{"formula": "La4YCu5", "sg": "No. 123", "case": "potassium on the lanthanum site (14-fold site), 25% K", "xc": "v2-sregTM", "density of states within about 0.4 eV of the Fermi level [states/eV per atom]": 0.947}
{"formula": "Rb2CaThSe4", "sg": "No. 10", "case": "cerium on the thorium site, 1 in 4", "xc": "DFT (PBEsol)", "calculated widest gap near the Fermi level [eV]": 0.864, "calculated gap between filled and empty levels [eV]": 0.864}
{"formula": "ordered Sc0.2In0.8N(010)", "sg": "No. 8", "case": "7.0 Å film", "xc": "r2SCAN+D3(BJ)-ATM", "surface energy [J/m²]": 1.69}
{"formula": "Ga6PAs2Sb3", "sg": "No. 8", "xc": "hybrid DFT (HSE06)", "lattice constant a [Å]": 13.76, "lattice constant b [Å]": 4.151, "lattice constant c [Å]": 11.73, "density [g/cm³]": 5.285, "mean distance to the nearest neighbour [Å]": 2.475, "β of the conventional cell [°]": 115.2}
{"formula": "orthorhombic perovskite lanthanum yttriate(001)", "case": "8.8 Å film", "xc": "HISS", "remark": "doubtful: it includes the strain energy of another functional's geometry", "surface energy [J/m²]": 1.25}
{"formula": "TaTi3Cu6Ga2", "sg": "No. 8", "xc": "vdW-DF-C09", "remark": "doubtful: it includes the strain energy of another functional's geometry", "energy of formation [eV per atom]": -0.05}
{"formula": "Zr4C2SbS", "sg": "No. 187", "case": "neutral zirconium monovacancy (site 2 of 2), 32-atom cell, from the pure elements", "xc": "DFT (r2SCAN)", "defect formation energy [eV]": 4.08}
{"formula": "Ag6Mo2O7F3Cl", "sg": "P3m1", "case": "S substituting for O (site 2 of 3), 1 in 14", "xc": "GW (G0W0@r2SCAN)", "calculated widest gap near the Fermi level [eV]": 2.650, "calculated gap between filled and empty levels [eV]": 2.650}
{"formula": "InCrS3", "case": "two-dimensional crystal", "xc": "LDA+U", "largest spin moment on one atom [μB]": 3.087}
{"formula": "MnRuCoGa", "sg": "No. 216", "case": "neutral antisite cobalt on the manganese sublattice, 32-atom cell, from the pure elements", "xc": "PET-OMat-S (machine-learned potential)", "defect formation energy [eV]": 0.88}
{"formula": "Fe7InC2", "sg": "No. 225", "xc": "DFT (r2SCAN)", "density [g/cm³]": 7.593, "mean distance to the nearest neighbour [Å]": 2.095, "lattice constant a [Å]": 7.738, "mean distance from C to its 6 nearest neighbours [Å]": 1.935}
{"formula": "Pb4Sn4Se2SbTe5", "sg": "Cm", "case": "far pair", "xc": "DFT (r2SCAN)", "calculated widest gap near the Fermi level [eV]": 0.249, "calculated gap between filled and empty levels [eV]": 0.000}
{"formula": "Mg2Sc2Zr", "sg": "No. 139", "xc": "PET-OMAD-S (machine-learned potential)", "lowest optical phonon at the zone centre (negative if imaginary) [cm⁻¹]": 107.9}
{"formula": "orthorhombic beryllium silicon nitride", "case": "manganese on the beryllium site, 1 in 8", "xc": "HISS", "calculated widest gap near the Fermi level [eV]": 5.518, "calculated gap between filled and empty levels [eV]": 5.518, "net spin moment of the cell [μB]": 5, "largest spin moment on one atom [μB]": 4.107}
{"formula": "TiNbCAs", "sg": "No. 164", "xc": "hybrid DFT (HSE06)", "density of states within about 0.4 eV of the Fermi level [states/eV per atom]": 0.209}
{"formula": "ordered In0.375Al0.625P0.75Sb0.25", "sg": "No. 8", "case": "neutral aluminum monovacancy (site 5 of 5), 48-atom cell, from the pure elements", "xc": "r2SCAN+D4+SOC", "remark": "doubtful: it includes the strain energy of another functional's geometry", "defect formation energy [eV]": 4.77}
{"formula": "GaSH", "sg": "No. 1", "case": "phosphorus on the sulfur site (site 1 of 2), 1 in 8", "xc": "DD-RSH-CAM", "calculated widest gap near the Fermi level [eV]": 1.579, "calculated gap between filled and empty levels [eV]": 1.438, "net spin moment of the cell [μB]": 1, "largest spin moment on one atom [μB]": 0.279}
{"formula": "RbLaS2", "sg": "No. 166", "case": "neutral sulfur monovacancy, 28-atom cell", "xc": "DFT-LDA", "remark": "doubtful: the moment doesn't fit the electron count, so bands are partly filled on this k-mesh", "calculated widest gap near the Fermi level [eV]": 2.079, "calculated gap between filled and empty levels [eV]": 0.000, "experimental value": "RbLaS2 (R-3m): band gap 3.84 eV (doped, band edge in photoluminescence excitation)"}
{"formula": "Ta", "sg": "P63/mmc", "case": "(0001) surface, 5.0 Å film", "xc": "hybrid DFT (HSE06)", "calculated band gap [eV]": 0.00, "experimental value": "bulk Ta (Im-3m): band gap 0 eV (a metal, no gap)"}
{"formula": "YbAl2Ge2(0001)", "sg": "No. 164", "case": "20.2 Å film", "xc": "WC", "remark": "doubtful: it includes the strain energy of another functional's geometry", "surface energy [J/m²]": 0.95}
{"formula": "sinoite (disilicon dinitride oxide)", "case": "niobium on the silicon site, 1 in 16", "xc": "MS1", "net spin moment of the cell [μB]": 1}
{"formula": "MoAlB4", "sg": "Immm", "case": "C substituting for B, 1 in 16", "xc": "r2SCAN+SOC", "remark": "doubtful: it includes the strain energy of another functional's geometry", "substitution energy [eV]": 1.62}
{"formula": "M-type gadolinium orthotantalate(010)", "sg": "No. 15", "case": "11.0 Å film", "xc": "DFT (r2SCAN)", "net moment [μB per atom]": 1.17}
{"formula": "RhPd2Cu5(100)", "sg": "No. 139", "case": "3.8 Å film", "xc": "PET-MAD-S 1.6 (machine-learned potential)", "surface energy [J/m²]": 1.82}
{"formula": "Sc5As4Se", "sg": "No. 12", "xc": "hybrid DFT (HSE06)", "density of states within about 0.4 eV of the Fermi level [states/eV per atom]": 0.177}
{"formula": "Pd2InO4", "sg": "No. 15", "case": "tin on the indium site, 1 in 4", "xc": "HSEsol", "density of states within about 0.4 eV of the Fermi level [states/eV per atom]": 0.128}
{"formula": "ordered Cs0.75Rb0.25Br", "sg": "No. 139", "case": "barium on the rubidium site, 1 in 5", "xc": "DFT (r2SCAN)", "lattice constant a [Å]": 7.278, "lattice constant c [Å]": 14.51, "mean distance from the doped site to its 6 nearest neighbours [Å]": 3.276, "change in volume per atom [%]": 1.692}
{"formula": "LuTlPo2", "sg": "No. 166", "xc": "optB88-vdW", "shear modulus (Hill average) [GPa]": 19.60, "Young's modulus (Hill average) [GPa]": 49.09, "elastic constant C11 [GPa]": 59.39, "elastic constant C12 [GPa]": 16.27, "elastic constant C13 [GPa]": 23.34}
{"formula": "ordered Cd0.5Hg0.5S(100)", "sg": "No. 33", "case": "14.3 Å film", "xc": "DFT-LDA", "remark": "doubtful: it includes the strain energy of another functional's geometry", "surface energy [J/m²]": 0.44}
{"formula": "ScMg2Cu2", "sg": "P-1", "xc": "MACE-MPA-0 (machine-learned potential)", "remark": "doubtful: the cells may differ in a second way, such as a distortion that only some of them made, so their differences needn't come from the stated change", "bulk modulus [GPa]": 59}
{"formula": "KVSe2", "sg": "P63/mmc", "case": "(11-20) surface, 3.5 Å film", "xc": "DFT (r2SCAN)", "mean distance to the nearest neighbour [Å]": 2.667, "distance between the film's outermost nuclei [Å]": 2.792, "shortest distance between two atoms [Å]": 2.460}
{"formula": "Co2ZnAl3(110)", "sg": "No. 123", "case": "6.1 Å film", "xc": "hybrid DFT (HSE06)", "remark": "doubtful: it includes the strain energy of another functional's geometry", "surface energy [J/m²]": 1.30}